DFT results

zinc blende ZnSe, +1.5% uniaxial strain along [111] | GGA-PBEsol | energy relative to the unstrained structure: 1.436 meV per atom | uniaxial tensile stress (negative in compression): 1.471 GPa
Sr2InTaO6 in Fm-3m | SCAN | mean atomic volume: 13.6 Å³ per atom; vs measured: volume = 13.84 Å³/atom (diffraction)
Ga₃AlPAs₃ in R3m, at 6 GPa | HSE | (V − V_0)/V_0: -6.543 %
titanium triselenide (TiSe₃) in P2₁/m, +3.6% shear strain between [010] and [100] | r2SCAN+D3(BJ) (remark: without LO-TO splitting) | highest-frequency Γ mode without LO–TO splitting: 338 cm⁻¹
Au2Pt in Immm, on the lattice of Rh2Pt | GGA-PBEsol | lowest zone-center optical phonon frequency (negative if imaginary): 124.5 cm⁻¹ | electron-phonon coupling strength λ: 0.082 | electronic mean free path at T = 300 K: 64.19 nm
Zr₂Si₃C₅ in I-4m2 | MACE-MPA-0 (machine-learned potential) | bulk modulus K: 176 GPa
YAgAs in P-6m2 | WC | density of states N(E) averaged over approximately E_F ± 0.2 eV: 0.554 states/eV per atom | average v_F: 4.464 10⁵ m/s
CdSnO3 in R3c | DD-r2SCANH | calculated minimum vertical band gap: 3.365 eV; vs measured: CdSnO3 (Pnma): band gap = 3.0 eV (powder)
Y₂CoGe₃ in Cm | r²SCAN | density of states N(E) averaged over approximately E_F ± 0.2 eV: 0.514 states/eV per atom | ħω_p (directional average): 2.830 eV | direction-averaged ρλ: 22.27 10⁻¹⁶ Ω m²
high-pressure clinoenstatite (magnesium metasilicate) in C2/c, -2.25% biaxial strain in the (001) plane | HSE06+BSE | real part of the complex refractive index at 589 nm with excitonic effects: 1.723; vs measured: unstrained MgSiO3 (clinoenstatite): refractive index = 1.66 (at 589 nm, single value)
BaCu₂O₂ in I4₁/amd | r2SCAN+D3(BJ) | mean atomic volume: 16.2 Å³ per atom; vs measured: volume = 16.48 Å³/atom (diffraction)
AuNi2Zn in I-4m2, on the lattice of AuCu2Zn | PBEsol+DMFT | calculated VBM–CBM gap: 0.00 eV
PdSnIn2 in Cmmm | GGA-PBEsol | density of states N(E) averaged over approximately E_F ± 0.2 eV: 0.526 states/eV per atom | average v_F: 7.972 10⁵ m/s
Zr₂FeRh in P4/mmm | LAK (remark: doubtful: it includes the strain energy of another functional's geometry) | ΔE_f: -0.36 eV/atom
HfTiSnO6 in P312 | HSE | calculated minimum vertical band gap: 4.122 eV
Y₃Cu₃SiGe₂ in P-62m | GGA-PBEsol | bulk modulus K: 103 GPa
ScPdNiIn in F-43m | r²SCAN | lowest zone-center optical phonon frequency (negative if imaginary): 103.2 cm⁻¹ | electron-phonon coupling strength λ: 0.437 | electronic mean free path at T = 300 K: 5.999 nm
HgSnS in P3m1 | GGA-PBEsol | c44: 15.89 GPa | Poisson's ratio (Voigt–Reuss–Hill average): 0.316 | speed of sound (longitudinal, polycrystalline): 2.254 km s⁻¹ | speed of sound (shear waves, polycrystal): 1.168 km s⁻¹ | Debye temperature from elastic wave velocities: 133.7 K
InGaAl2N4 in R-3m | r²SCAN | mean atomic volume: 9.6 Å³ per atom
CaYC₄ in Cmmm, +3% uniaxial strain along [001] | PET-MAD-S 1.6 (machine-learned potential) | lowest zone-center optical phonon frequency (negative if imaginary): 98.72 cm⁻¹
Ca₄PSbBr₂ in P2/m | r²SCAN (remark: doubtful) | static ε_r: 16.3
Ca₂HgNAs in P4/mmm | r²SCAN | density of states N(E) averaged over approximately E_F ± 0.2 eV: 0.197 states/eV per atom | isotropic shear modulus μ (Hill approximation): 41.83 GPa | E_VRH: 104.9 GPa | c11: 131.1 GPa | c12: 28.87 GPa | c13: 44.76 GPa
VRuCo₂ in P4/mmm | GGA-PBEsol (remark: without LO-TO splitting) | highest-frequency Γ mode without LO–TO splitting: 247 cm⁻¹
GaAlBP₃ in Imm2 | HSE | density ρ: 3.214 g/cm³ | ⟨d_NN⟩: 2.202 Å | cell parameter a: 3.597 Å | lattice parameter b: 3.613 Å | cell parameter along the c axis: 15.94 Å | mean distance between the phosphorus site and the 4 closest atoms: 2.244 Å
Cd₂PtO₄ in Pbam | MACE-MPA-0 (machine-learned potential) (remark: without LO-TO splitting) | highest-frequency Γ mode without LO–TO splitting: 497 cm⁻¹
Ge2Sn3 in Imma | GGA-PBEsol | mean atomic volume: 29.8 Å³ per atom
ZrW₃B₄ in Pmm2 | r²SCAN | density of states N(E) averaged over approximately E_F ± 0.2 eV: 0.321 states/eV per atom
B20 manganese silicide, +2.25% biaxial strain in the (001) plane, other dimensions held | r²SCAN (remark: without LO-TO splitting) | highest-frequency Γ mode without LO–TO splitting: 417 cm⁻¹; vs measured: unstrained MnSi (P213): highest zone-centre phonon = 447 cm⁻¹ (single crystal, 288 K, Raman scattering)
BaCaAg2Sn2 in Imm2 | mBEEF | mean atomic volume: 27.6 Å³ per atom
Si₄GeSn₃ in Pmm2, at 2 GPa | GFN1-xTB (tight binding) | lowest zone-center optical phonon frequency (negative if imaginary): 16.83 cm⁻¹
Li₇TaO₆ in R3, +1.2% uniaxial strain along [0001] | r2SCAN50+SOC | calculated minimum vertical band gap: 9.709 eV
SnBr₂I₂ in C2/c, at 3 GPa | HSE06+D3(BJ) | lowest zone-center optical phonon frequency (negative if imaginary): 30.80 cm⁻¹